First-principles data

CsCl-type AlNi by rSCAN => elastic constant C44 130.8 GPa, Poisson's ratio (Hill average) 0.305, longitudinal speed of sound in a polycrystal 6.821 km/s, transverse speed of sound in a polycrystal 3.614 km/s, elastic Debye temperature 529.1 K; vs experiment: C44 112 GPa (B2, single crystal, 298 K), Poisson's ratio 0.31 (single crystal, aggregate average of measured single-crystal constants)
SnSi4C5 [P3m1], -1% uniaxial strain along [1-100] by PBE => volume 11.6 Å³/atom
Cd3HgMgS5 [R3m, rhombohedral] by LDA => volume 24.1 Å³/atom
CoIn2Li4Zn [R3m, rhombohedral], biaxially strained by +0.8% in the (10-10) plane by r2SCAN => density of states within about 0.2 eV of the Fermi level 0.433 states/eV per atom
Co2Fe2Ni3Pd [Pmm2, orthorhombic] by EAM (force field) (remark: without LO-TO splitting) => top optical phonon 291 cm-1
Al2As2InP [I-4m2, tetragonal], under 0.5 GPa by PBE => mean electron mass 0.11 m_e
N4NbTa3 [C2, monoclinic], under +1.12% shear between [010] and [100] by PBEsol => hole mass (harmonic mean over directions) 0.168 m_e, energy relative to the unstrained cell 1.020 meV/atom, shear stress 2.737 GPa
GaP [R-3m, rhombohedral], biaxially strained by -0.75% in the (0001) plane by PBEsol (remark: doubtful) => static permittivity 13.7; vs experiment: unstrained GaP (zincblende, F-43m): static permittivity 11.1 (300 K)